| Crystal | Space group | Case | Method | Remark | Highest zone-center phonon frequency [cm⁻¹] | lab value |
|---|---|---|---|---|---|---|
| monoclinic CaZn₃Te₄ | Pm | - | MACE-MPA-0 (machine-learned potential) | without LO-TO splitting | 208 | - |
| MgY3N | Pm-3m | +1.5% biaxial strain in the (001) plane | PBEsol | without LO-TO splitting | 371 | - |
| orthorhombic WPdNi | Cmcm | - | PET-OMat-S (machine-learned potential) | without LO-TO splitting | 263 | - |
| monoclinic SiC | C2/m | -2.4% uniaxial strain parallel to [100] | PET-OMat-S (machine-learned potential) | without LO-TO splitting | 987 | unstrained SiC (3C (zinc blende), F-43m): highest zone-centre phonon = 797.5 cm⁻¹ (292 K, FTIR reflectance) |
| trigonal WReS₃Te | P3m1 | - | rVV10 | without LO-TO splitting | 405 | - |
| rhombohedral Ga₂SeS | R3m | -1% uniaxial strain parallel to [11̄00] | r²SCAN+D3(BJ) | without LO-TO splitting | 352 | unstrained GaSe0.5S0.5 (alloy, layered hexagonal, P63/mmc): highest zone-centre phonon = 340 cm⁻¹ (Raman spectroscopy) |
| chalcopyrite CdSnSb₂ | - | (100) biaxial strain, ε = +2.4% | PBEsol | doubtful: differences from other cells or methods may come from unequal k-meshes, smearings or other settings; without LO-TO splitting | 173 | - |
| tetragonal YAgAu₂ | P4/mmm | - | HSE06 | without LO-TO splitting | 145 | - |
| hexagonal CaPtSi₂ | P6₃/mmc | - | SOGGA | without LO-TO splitting | 344 | - |
| rhombohedral Ga₃Al₂N₃As₂ | R3m | - | PBEsol | without LO-TO splitting | 681 | - |
| orthorhombic B₅N₃PAs | Imm2 | pressure: 2 GPa | PBEsol | without LO-TO splitting | 1028 | - |
| monoclinic Ca₅VO₆ | C2/m | - | HSE06 | not the ground state; without LO-TO splitting | 496 | - |
| ZrGa2 | P6/mmm | - | HSE06 | without LO-TO splitting | 301 | - |
| γ-SrRh₂As₂ | - | - | r2SCAN | without LO-TO splitting | 243 | - |
| Cd2Be2SeTe3 | P3m1 | - | PBEsol | without LO-TO splitting | 482 | - |
| tetragonal BaScSiF | P4/nmm | - | HISS | without LO-TO splitting | 329 | - |